compound	space group	case	functional	remark	result	experimental value
NaBiTi2O6	R3	-	r²SCAN	-	bulk modulus 120 GPa	-
Co8Ir	I4/mmm, tetragonal	-	PBEsol+DMFT at 600 K with a fixed double counting, paramagnetic	-	paramagnet's gap by DMFT 0.0 eV; mass enhancement by DMFT 2.06; electronic heat capacity coefficient γ by DMFT, per formula unit 98.6 mJ/(mol K²); largest instantaneous local moment along one axis by DMFT 1.62 μB; paramagnet's largest lasting local moment along one axis by DMFT 0.70 μB	-
Rb2Sb2Te5	P-1, triclinic	-	r2SCAN+rVV10	-	formation energy -0.5 eV/atom	-
pyrochlore Lu2V2O7	-	-	r2SCAN+U	-	swelling on filling with Li 8.6 %; mean voltage on filling with Li 1.11 V; energy above rivals once filled with Li 124 meV per atom; mean binding energy of Li in the voids 1.11 eV	-
Au2ZnGa2	P-3m1	(01-12) surface	r²SCAN	-	work function 4.6 eV	-
Ga2SnSiS6	Fdd2, orthorhombic	-	G0W0@r2SCAN (with r2SCAN's spin-orbit coupling added)	-	calculated least direct gap by G0W0 with spin-orbit coupling 2.85 eV; calculated excess of the least direct gap over the band gap by G0W0 with spin-orbit coupling 0.00 eV	-
BiRuTe	P21/c, monoclinic	-	r²SCAN	-	density 10.27 g/cm³; energy above competing phases -18 meV/atom; cohesive energy 3.83 eV/atom	-
Cd2Sn2AsP3	C2, monoclinic	-	G0W0@r2SCAN (with r2SCAN's spin-orbit coupling added)	-	calculated least direct gap by G0W0 with spin-orbit coupling 0.84 eV; calculated excess of the least direct gap over the band gap by G0W0 with spin-orbit coupling 0.00 eV	-
BiAlTeO6	P312, trigonal	-	the RPA on formation and cohesion (on r2SCAN's orbitals)	-	formation energy by the RPA -1.88 eV per atom; cohesive energy by the RPA 4.40 eV per atom	-
CoGaGe	Pnma, orthorhombic	-	r²SCAN	-	density 7.75 g/cm³; energy above competing phases 64 meV/atom; cohesive energy 3.89 eV/atom; states at Fermi level 0.61 per eV per atom	-
(130)-oriented MnO2 surface	I4/m, tetragonal	-	r2SCAN+U	-	surface energy 1.1 J/m2	-
W2As3	C2/m, monoclinic	-	the RPA on the bulk modulus (on r2SCAN's orbitals)	-	bulk modulus by the RPA 150 GPa	-
PbBi4Te7	P-3m1, trigonal	-	HSE06	-	calculated least direct gap 0.87 eV	band gap = 0.2 eV
L12 TaRh3	-	-	r²SCAN	-	shear modulus 165 GPa; Young's modulus 416 GPa	-
NaCl	-	-	diffusion Monte Carlo on cohesion (with LDA's fixed nodes, against r2SCAN)	-	correction by diffusion Monte Carlo to the cohesive energy 0.05 eV per atom	-
CdInAlSe4	I-4	-	r²SCAN	-	density 4.83 g/cm³; energy above competing phases -2 meV/atom; cohesive energy 3.31 eV/atom	-
SrLaNiRuO6	Pc, monoclinic	double counting: fixed, bands: pbesol, kelvin: 600	PBEsol+DMFT at 600 K with a fixed double counting, paramagnetic	-	paramagnet's gap by DMFT 0.6 eV; paramagnet's largest lasting local moment along one axis by DMFT 2.16 μB; largest instantaneous local moment along one axis by DMFT 2.53 μB	-
(01-11)-oriented trigonal Y2O2S surface	-	-	r²SCAN	-	surface energy 0.8 J/m2	-
inverse perovskite Eu3SnO	-	-	r²SCAN	-	volume 25 Å³/atom	-
TbRhO3	Pnma	(102) surface	r2SCAN+U	-	surface energy 2.0 J/m2	-
(11-20)-oriented Ti2Co3Sn2 surface	R3m, rhombohedral	-	r²SCAN	-	surface energy 1.8 J/m2	-
orthorhombic BaSi2	-	-	HSE06	-	calculated least direct gap 1.41 eV	BaSi2 (Pnma): smallest direct gap = 1.39 eV (film, 500 nm, 295 K, direct absorption edge from photocurrent spectrum)
N2H2O2	C2/c	-	rev-vdW-DF2	-	volume 9 Å³/atom	-
Mn2AlC	P63/mmc	-	r2SCAN+DMFT at 600 K with a fixed double counting, paramagnetic	-	paramagnet's gap by DMFT 0.0 eV; largest instantaneous local moment along one axis by DMFT 2.24 μB	-
Fe2SiO4	Pnma, orthorhombic	-	r2SCAN+U	-	shear modulus 46 GPa; Young's modulus 124 GPa	shear modulus = 51.2 GPa (fayalite (olivine), single crystal, Brillouin spectroscopy), Young's modulus = 141 GPa (296 K, from the bulk modulus and Poisson's ratio measured by Chung)
(001)-oriented CaB2C2 surface	I4/mcm, tetragonal	-	r2SCAN+rVV10	-	work function 1.7 eV	-
ScO	Pmmn, orthorhombic	-	r²SCAN	-	shear modulus 59.1 GPa; Young's modulus 155 GPa	-
Ra3Ge4P6	P21/m, monoclinic	-	r²SCAN	-	density 5.51 g/cm³; energy above competing phases 12 meV/atom; cohesive energy 3.74 eV/atom	-
Cd3BeS4	I-42m, tetragonal	-	AFQMC on cohesion (against r2SCAN+rVV10)	-	correction by AFQMC to the cohesive energy -0.12 eV per atom	-
Fe5(PO4)4	P-1, triclinic	-	r2SCAN+U	-	shear modulus 44 GPa; Young's modulus 111 GPa	-
Ag6AlF12	R-3, rhombohedral	-	r²SCAN	the magnetic order is undecided	largest atomic moment 0.32 μB; magnetisation 0.13 T; size of the spin polarisation at Fermi level 100 %; lead of parallel spins over the best other order 2 meV per magnetic atom	-
Ti6ON2	P-31m	-	r2SCAN+DMFT at 600 K, paramagnetic	-	mass enhancement by DMFT 1.16; electronic heat capacity coefficient γ by DMFT, per formula unit 13.5 mJ/(mol K²); instantaneous local moment by DMFT 1.525 μB; lasting local moment by DMFT 0.09 μB; paramagnet's gap by DMFT 0.0 eV	-